Simulation summary

compound  functional  volume [Å³ per atom]  measured
cubic strontium difluoride  PBEsol+D3  15.9  volume = 15.54 Å³/atom (diffraction)